1. Co3Ge (Pm-3m): LDA (VWN) density of states within about 0.2 eV of the Fermi level 1.788 states/eV per atom, mean Fermi velocity 1.305 10⁵ m/s, spin polarisation near the Fermi level -67.43 %, largest spin moment on one atom 1.021 μB
2. InGa3PSb2As (Pmm2), -1% uniaxial strain along [001]: HSE06 lattice constant a 4.238 Å, lattice constant b 8.431 Å, lattice constant c 5.914 Å, density 5.291 g/cm³, mean distance to the nearest neighbour 2.512 Å, shortest distance from P to its first shell of neighbours 2.426 Å
3. RuAl2 (Fddd), +1.5% uniaxial strain along [010]: LDA lowest optical phonon at the zone centre (negative if imaginary) 136.0 cm⁻¹
4. AlGeTe3 (P-31m): rVV10 bulk modulus 29 GPa
5. CaRuGa2 (P4/mmm): HSE06 theoretical band gap 0.0 eV
6. Al2P2SeS5 (Cm): HSE06+D3(BJ) (remark: doubtful) hole mass (harmonic mean over directions) 0.517 m_e
7. AgPS (Pnma), -2.4% biaxial strain in the (001) plane: PBEsol density of states within about 0.4 eV of the Fermi level 0.061 states/eV per atom, energy relative to the unstrained cell 6.347 meV/atom, mean in-plane stress, positive in tension -2.152 GPa
8. NaCdIrH6 (F-43m), at 5 GPa: PET-OMat-S (machine-learned potential) lowest optical phonon at the zone centre (negative if imaginary) 80.77 cm⁻¹
9. Pt3S4Se2 (P3m1): r2SCAN+rVV10 mean electron mass 0.26 m_e
10. Pt4Mg3In5 (P-43m): r2SCAN energy of formation -0.7 eV/atom
11. ordered GeS0.5Se1.5 (Cm): HISS+SOC theoretical band gap 1.9 eV
12. Li10N3Br (P-6m2): TASK theoretical band gap 2.4 eV
13. HfMoSe2Te2 (P3m1): rVV10 theoretical band gap 0.0 eV
14. C40 NbSi2 (P6422): HSE06 volume 14 Å³/atom; vs expt.: volume 14.60 Å³/atom (diffraction)
15. HgZn3S2Se2 (Pmm2): PBEsol bulk modulus 67 GPa
16. CsCl2 (I4/mmm), -0.5% uniaxial strain along [100]: optB88-vdW volume 37 Å³/atom